Computed values

When Eu3Ir4Pb4 in I-43m is calculated with PBE+U, the maximum atom-resolved spin moment is 6.760 μB.

We ran DFT (r2SCAN) on B2 HfRu in Pm$\bar{3}$m and found that its density of states within about 0.2 eV of the Fermi energy is 0.175 states/eV per atom and its average Fermi velocity is 6.980 10⁵ m/s.

When InNaO in P4/mmm is calculated with PET-MAD-S 1.6 (machine-learned potential), the volume per atom is 16.3 Å3/atom.

When LiCdAuSn in F$\bar{4}$3m is calculated with DFT (PBEsol), the volume per atom is 18.8 Å3/atom.

When tetragonal ZrO$_2$ (at 6 GPa) is calculated with DFT (PBEsol), the lattice parameter along the a axis is 3.559 angstrom, the lattice parameter c is 5.104 angstrom, the density ρ is 6.330 g cm⁻³, the mean nearest-neighbor separation is 2.076 angstrom, the shortest Zr–neighbor distance in the first coordination shell is 2.076 angstrom and the largest Zr–ligand distance in the first coordination shell is 2.076 angstrom. In experiments on ZrO2 (tetragonal, P42/nmc) at ambient pressure, a = 5.11 Å (face-centred fluorite-type cell) and the density is 6.1 g/cm³.

We ran DFT (PBEsol) on InAl$_7$N$_8$ in P4/mmm (+2% biaxial strain in the (001) plane) and found that its harmonic mean of the directional hole effective masses is 0.457 m0, its energy relative to the unstrained structure is 9.311 meV per atom and its mean in-plane normal stress in the tension-positive convention is 8.002 GPa.

We ran PET-OMat-S (machine-learned potential) on Mn$_6$IrPt in P$\bar{6}$m2 and found that its bulk modulus B$_0$ is 183 GPa.

We ran PBE0@PBE on GaAlN$_2$ in P3m1 (+2.25% shear strain between [11-20] and [1-100]) and found that its computed E$_g$^dir is 4.982 eV.

We ran PET-MAD-S 1.6+D3(BJ) (machine-learned potential) on MgHg$_4$S$_5$ in I$\bar{4}$ (+1.5% uniaxial strain along [110]) and found that its energy relative to the unstrained structure is 0.393 meV per atom and its tension-positive uniaxial stress is 0.384 GPa.

When WGeSi in I4mm is calculated with SCAN, the computed E$_{gap}$ is 0.00 eV.

We ran PBE+D3(BJ) on alpha-PbO in P4/nmm (-1% biaxial strain in the (001) plane) and found that its frequency of the lowest Γ-point optical mode (negative values denote imaginary frequencies) is 81.72 cm⁻¹.

We ran DFT-LDA on lonsdaleite Si and found that its volume per atom is 19.6 Å3/atom. In the lab, Si (Fd-3m) shows a volume of 20.02 Å³/atom (300 K, diffraction).